Simulation summary

| Compound | Space group | System | Method | Result | measured |
|---|---|---|---|---|---|
| InAlB2N4 | Pm | - | evGW@r2SCAN | calculated E_gap 3.92 eV | - |
| CoPt7 | Fm-3m, #225 | - | DFT (r2SCAN) | volume per atom 14.9 Å^3/atom | - |
| IrInO4 | I41md | - | DFT-PBEsol | volume per atom 11.7 Å^3/atom | - |
| AuCuZnAl | F-43m, #216 | - | PET-OMat-S (machine-learned potential) | elastic modulus C11 103.2 GPa; elastic modulus C12 122.9 GPa; elastic modulus C44 48.32 GPa | - |
| Mg2GaSn | I4/mmm | on the lattice of Mg2AlSn | SCAN+rVV10 | density of states N(E) averaged over approximately E_F ± 0.2 eV 0.395 states/eV per atom; mean Fermi velocity ⟨v_F⟩ 13.22 10⁵ m/s | - |
| SrLi2GeS2Se2 | C2, #5 | -2% isotropic strain within the (001) plane | DFT-PBEsol | calculated smallest valence-to-conduction band gap at the same k-point 1.454 eV | - |
| CrP | Cmcm | - | DFT (r2SCAN) | formation energy -0.15 eV/atom | CrP (Pnma): formation enthalpy = -124.2 kJ/mol (298.15 K, chemical vapour transport equilibria) |
| BSeF | P3m1, #156 | - | PET-MAD-S 1.6+D3(BJ) (machine-learned potential) | volume per atom 15.8 Å^3/atom | - |